Calculated properties

Task: estimate the r2SCAN meta-GGA result for In substituting for Ag (6-fold site) in Ca3Ag8 in Im-3m (1 in 32).
Answer: lattice constant a 9.939 Å, average nearest-neighbor distance at the 6-coordinate dopant site 2.795 Å and volume change per atom 0.464 %

Task: estimate the r2SCAN meta-GGA result for a substitutional N impurity at the O site (N_{O}) (site 2 of 2) in CaTi4O8 in R-3m (12.5% N doping).
Answer: lattice constant a 5.920 Å, lattice parameter c 16.81 Å, average nearest-neighbor distance at the 3-coordinate dopant site 1.947 Å and volume change per atom 0.738 %

Task: estimate the r2SCAN meta-GGA result for Cd at a substitutional site (Cd_{Ge}) (site 1 of 2) in Ge in P4_32_12 (substituted fraction x = 1/48).
Answer: lattice constant a 5.982 Å, lattice parameter c 7.098 Å, average nearest-neighbor distance at the 4-coordinate dopant site 2.644 Å and volume change per atom 0.884 %

Task: estimate the r2SCAN meta-GGA result for a substitutional Au impurity at the Pd site (Au_{Pd}) (site 2 of 5) in Sc3Pd12Al in P4/mmm (substituted fraction x = 1/24).
Answer: lattice constant a 3.972 Å, lattice parameter c 15.69 Å, average nearest-neighbor distance at the 12-coordinate dopant site 2.760 Å and volume change per atom 0.542 %

As measured, BaC2 (I4/mmm) has a density of 3.9 g/cm³ (X-ray density).
Q: What does HSE06 hybrid DFT give for BaC2 in C2/c?
A: The lattice constant a is 7.567 Å, the cell length b is 4.765 Å, the lattice parameter c is 8.192 Å, the density is 3.837 g/cm3, the mean nearest-neighbour distance is 1.819 Å and the conventional unit cell angle β is 109.0 degrees.

Task: estimate the r2SCAN meta-GGA result for Zr2PdNiGe4 in Pm.
Answer: lattice constant a 5.517 Å, cell length b 3.991 Å and lattice parameter c 6.188 Å

Task: estimate the r2SCAN meta-GGA result for Sb substituting for W in WP2 in C2/m (1 in 12).
Answer: lattice constant a 8.584 Å, cell length b 3.335 Å, lattice parameter c 7.370 Å, average nearest-neighbor distance at the 11-coordinate dopant site 2.904 Å and volume change per atom 3.779 %

Q: What does r2SCAN meta-GGA give for Ca4Co8Ga11Ge in Imm2?
A: The lattice constant a is 9.731 Å, the cell length b is 10.42 Å and the lattice parameter c is 7.587 Å.

When KBF4 (Pnma) is measured, a = 8.659, b = 5.48, c = 7.03 Å (diffraction, on the paper's own axes) and the density is 2.51 g/cm³.
Task: estimate the HSE06 hybrid DFT result for avogadrite (KBF4) in Pnma.
Answer: lattice constant a 8.728 Å, cell length b 5.542 Å, lattice parameter c 7.100 Å, density 2.435 g/cm3, mean nearest-neighbour distance 1.624 Å and minimum distance between any two atoms 1.388 Å

Q: What does r2SCAN meta-GGA give for Au substituting for Cd in CdHgTe2 in I-42d (1 in 8)?
A: The lattice constant a is 6.558 Å, the lattice parameter c is 13.02 Å, the average nearest-neighbor distance at the 4-coordinate dopant site is 2.731 Å and the volume change per atom is -1.167 %.

Measurements on NbOBr3 (P-421m) find a = 11.636, c = 3.953 Å (X-ray diffraction).
Q: What does HSE06+D3 give for NbOBr3 in P-42_1m?
A: The lattice constant a is 11.87 Å and the lattice parameter c is 3.909 Å.

Q: What does GGA-PBEsol give for a 2D sheet of Sb6S4Te5?
A: The lattice constant a is 4.079 Å, the cell length b is 10.79 Å and the thickness t measured between outermost atomic centres is 7.318 Å.

Task: estimate the r2SCAN meta-GGA result for Ni substituting for Zn (8-fold site) in Ca2Zn3Ga4Sn in C222 (1 in 9).
Answer: lattice constant a 5.884 Å, cell length b 5.910 Å, lattice parameter c 11.26 Å, average nearest-neighbor distance at the 8-coordinate dopant site 2.721 Å and volume change per atom -1.883 %

Task: estimate the r2SCAN meta-GGA result for Sb substituting for Te (site 1 of 5) in Pb7HgTe8 in Pmmm (1 in 16).
Answer: lattice constant a 4.564 Å, cell length b 6.479 Å, lattice parameter c 18.29 Å, average nearest-neighbor distance at the 6-coordinate dopant site 3.161 Å and volume change per atom -0.829 %

Task: estimate the r2SCAN meta-GGA result for La8Ge3Se5 in R-3m.
Answer: lattice constant a 8.759 Å and lattice parameter c 21.45 Å

Task: estimate the r2SCAN meta-GGA result for a substitutional Ti impurity at the Hf site (Ti_{Hf}) in HfNbWC3 in P3m1 (substituted fraction x = 1/4).
Answer: lattice constant a 3.160 Å, lattice parameter c 7.734 Å, average nearest-neighbor distance at the 6-coordinate dopant site 2.230 Å and volume change per atom -1.126 %

Q: What does GGA-PBEsol give for Hf2VZn in P4/mmm?
A: The lattice constant a is 3.267 Å, the lattice parameter c is 6.487 Å, the density is 11.35 g/cm3, the mean nearest-neighbour distance is 2.808 Å and the minimum distance between any two atoms is 2.792 Å.

Task: estimate the r2SCAN meta-GGA result for a substitutional Ni impurity at the Zn site (Ni_{Zn}) in Ti2CoZn in P4/mmm (substituted fraction x = 1/8).
Answer: lattice constant a 3.039 Å, lattice parameter c 6.148 Å, average nearest-neighbor distance at the 14-coordinate dopant site 2.831 Å and volume change per atom 1.229 %

Q: What does r2SCAN meta-GGA give for a substitutional Hf impurity at the Zr site (Hf_{Zr}) in Zr6PtIn in Pm-3 (substituted fraction x = 1/24)?
A: The lattice constant a is 5.531 Å, the average nearest-neighbor distance at the 14-coordinate dopant site is 3.204 Å and the volume change per atom is -0.131 %.

In the lab, RbLuO2 (R-3m) shows a density of 7.6 g/cm³.
Q: What does HSE06 hybrid DFT give for RbLuO2 in P63/mmc?
A: The lattice constant a is 3.414 Å, the lattice parameter c is 12.97 Å, the density is 7.421 g/cm3, the mean nearest-neighbour distance is 2.425 Å and the minimum distance between any two atoms is 2.270 Å.

Task: estimate the r2SCAN meta-GGA result for LaAu2AgAl2 in P-3m1.
Answer: lattice constant a 4.433 Å and lattice parameter c 7.240 Å

Q: What does r2SCAN+D3(BJ) give for Mo2V2S5Te3 in Cm?
A: The lattice constant a is 26.47 Å, the cell length b is 3.243 Å and the lattice parameter c is 5.747 Å.

Task: estimate the r2SCAN+D3(BJ) result for Hf3Ti3TeS5Se6 in P31m (middle pair).
Answer: lattice constant a 6.269 Å, lattice parameter c 24.43 Å and minimum distance between the two tellurium atoms 6.134 Å

Task: estimate the r2SCAN meta-GGA result for a substitutional Ag impurity at the Rh site (Ag_{Rh}) (site 2 of 3) in Sr2Rh4NiSb3 in C222 (substituted fraction x = 1/12).
Answer: lattice constant a 6.259 Å, cell length b 6.314 Å, lattice parameter c 10.68 Å, average nearest-neighbor distance at the 4-coordinate dopant site 2.740 Å and volume change per atom 1.474 %